Computed values

According to HSE06@PBE, MoSSe [P3m1] has a calculated E_gap of 0.97 eV. Experimentally, MoSSe (P3m1) has an optical gap of 1.78 eV (film, 1 layer, 0 K, photoluminescence of the neutral exciton).